DFT results

Formula; Space group; System; experiment; Theory; Remark; Result
Co-Pt compound CoPt; Pm-3m; -; CoPt (CuAuI type, P4/mmm): ordered moment = 1.6 μB (for Co, atomically ordered); WC; -; "density of states within about 0.2 eV of the Fermi energy 1.678 states/eV per atom; mean Fermi velocity ⟨vF⟩ 2.358 10⁵ m/s; spin polarisation of the electronic states near the Fermi level -81.61 %; maximum local spin moment 1.871 Bohr magnetons"
ordered MoS0.5Se1.5; P-3m1; -1.5% biaxial strain in the (0001) plane; -; HSE06@PBE; -; calculated lowest direct bandgap 2.039 eV
rhombohedral perovskite LaGaO3; -; -0.75% uniaxial strain along [0001]; -; r²SCAN+D4; -; "strain energy 0.602 meV/atom; applied uniaxial stress (σ > 0 for tension) -2.201 GPa"
ordered Ge0.25Si0.75; Cm; -1% uniaxial strain along [001]; -; RPBE; -; calculated lowest direct bandgap 0.499 eV
thallium indium nitride TlInN2; P3m1; +2% biaxial strain in the (10-10) plane, other dimensions held; -; PBEsol; -; "mean NN distance 2.211 Å; minimum first-shell coordination distance d_min of N 2.186 Å; distance from nitrogen to the furthest atom in its first coordination sphere 2.292 Å"
CoAuCu2Sn4; P3m1; -2% uniaxial strain along [11-20]; -; PBEsol; -; atomic volume 18.6 Å³/atom
titanium vanadium carbide Ti3V5C4; P3m1; -; -; PBE; -; magnetic moment 0.09 μB per atom
cubic BaTiO3; Pm-3m; -1.2% biaxial strain in the (001) plane; -; PBE; doubtful; directionally averaged hole effective mass (harmonic mean) 1.138 m_e
europium silver indium arsenide Eu4Ag3InAs4; P-6m2; at 1.5 GPa; -; RPBE; -; magnetic moment 2.39 μB per atom
As1 Ge2 Sn1; Pmm2; -; -; PET-OMat-S (machine-learned potential); -; formation energy 0.20 eV atom⁻¹
BaZrO2Cl2; P4mm; at 16 GPa; -; PBEsol; -; calculated lowest direct bandgap 2.195 eV
wurtzite MgS; P63mc; -; MgS (rock salt, Fm-3m): static permittivity = 11; PBEsol; -; ε(0) 6.8
manganese vanadium oxide MnVO3; R-3; at 6 GPa; -; r2SCAN; -; maximum local spin moment 4.238 Bohr magnetons
O8 Si3 Ti1; Cmmm; -1.6% biaxial strain in the (100) plane; -; PBEsol; -; atomic volume 8.3 Å³/atom
Cs4Au6S5; P31m; -; a = 10.243 Å (single crystal, single-crystal X-ray diffraction); PBEsol; -; "unit cell dimension a 10.26 Å; lattice constant c 5.335 Å; crystallographic density Dx 6.399 g/cm3; mean NN distance 2.633 Å; minimum first-shell coordination distance d_min of Cs 3.500 Å; distance from cesium to the furthest atom in its first coordination sphere 4.468 Å"
wurtzite AlSb; P63mc; on the lattice of GaSb; -; PBE; -; "mean NN distance 2.686 Å; ⟨d⟩ from the Al site to its 4 NNs 2.689 Å"
Re1 S3 Se1 Sn1; P3m1; -1.2% uniaxial strain along [0001]; -; PBE+D3(BJ); -; mean lateral strain ε_lat 0.149 %
Mg1 N2 Si1; P3m1; -; -; PBE+D3(BJ); -; formation energy -0.90 eV atom⁻¹
scandium aluminum oxide ScAlO3; R32; R32 order with 88% unlike pairs; ScAlO3 (Pnma): longitudinal speed of sound = 9.25 km/s (polycrystal, bulk density 4.15 g/cm3), transverse speed of sound = 4.86 km/s (polycrystal, bulk density 4.15 g/cm3); rigid-ion Morse (force field); -; "C44 96.62 GPa; largest normal-mode wavenumber at the simulation cell's Brillouin-zone center 863.8 cm-1; E_rel (reference: R32 ordering, 75% unlike pairs) 1.669 meV/atom; Poisson's ratio νH in the Hill approximation 0.309; longitudinal sound speed in the polycrystalline material 9.776 km/s; isotropic aggregate VS 5.139 km/s"
Ag1 Cl1 In1 P1; P3m1; -; -; PBEsol; -; lowest zone-center optical phonon frequency (negative if imaginary) 27.63 cm-1
TaVF; Cm; -; -; PET-OMAD-S (machine-learned potential); -; atomic volume 13.4 Å³/atom
RuIn3; P42/mnm; -1.5% uniaxial strain along [001]; -; PET-OMAD-S (machine-learned potential); -; atomic volume 21.9 Å³/atom
4H-ZnS; -; +0.5% biaxial strain in the (0001) plane; "unstrained ZnS (4H, P63mc): a = 3.82, c = 12.48 Å; unstrained ZnS (wurtzite, P63mc): density = 4.102 g/cm³"; LDA; -; "unit cell dimension a 3.766 Å; lattice constant c 12.23 Å; crystallographic density Dx 4.306 g/cm3; mean NN distance 2.300 Å; minimum first-shell coordination distance d_min of Zn 2.297 Å; distance from zinc to the furthest atom in its first coordination sphere 2.304 Å"
ordered Sn0.75Si0.25S2; R-3m; -; -; PET-OMAD-S (machine-learned potential); -; bulk modulus B 46 GPa
ReRu; P3m1; -; -; WC; doubtful: it includes the strain energy of another functional's geometry; formation energy -0.06 eV atom⁻¹
HfTiO4; Cm; -1% uniaxial strain along [010]; -; PET-OMat-S (machine-learned potential); -; "strain energy 0.820 meV/atom; applied uniaxial stress (σ > 0 for tension) -1.961 GPa"
monoclinic ZrO2; P21/c; -; -; PBEsol; doubtful; directionally averaged hole effective mass (harmonic mean) 2.700 m_e
hafnium tantalum carbide HfTa3C4; Pm-3m; -; -; PBE; doubtful: it includes the strain energy of another functional's geometry; formation energy -0.75 eV atom⁻¹
Co-Cu compound CoCu; Pmmn; -; -; PET-OMat-S (machine-learned potential); -; "Hill shear modulus 67.75 GPa; polycrystalline Young's modulus (Hill) 178.9 GPa; Poisson's ratio νH in the Hill approximation 0.320; longitudinal sound speed in the polycrystalline material 5.345 km/s; isotropic aggregate VS 2.748 km/s; ΘD (elastic) 407.9 K"
sodium arsenide NaAs; P4/mmm; -; -; PBE; without LO-TO splitting; top zone-centre optical mode 209 cm-1
As1 Bi1 Ge2 Se5; P3m1; on the lattice of SbGe2BiSe5; -; HSEsol; doubtful: the step to a band edge, which was taken from another method's bands, may not hold here; calculated bandgap energy 0.29 eV
vanadium molybdenum sulfide VMoS5; I4mm; -; -; revPBE; doubtful: it includes the strain energy of another functional's geometry; formation energy -0.18 eV atom⁻¹